First-principles data

| Formula | Symmetry | Case | Functional | Lowest optical phonon frequency at Γ (imaginary shown as negative) [1/cm] | Direction-averaged lattice contribution to the thermal conductivity at 300 K [W m-1 K-1] | Directionally averaged lattice thermal conductivity at 300 K without isotope scattering [W m-1 K-1] | experiment |
|---|---|---|---|---|---|---|---|
| CoSb3 | Im-3 | at 1 GPa | r2SCAN | 82.45 | 13.21 | 13.37 | CoSb3 (Im-3) at ambient pressure: thermal conductivity = 10 W/(m K) (300 K) |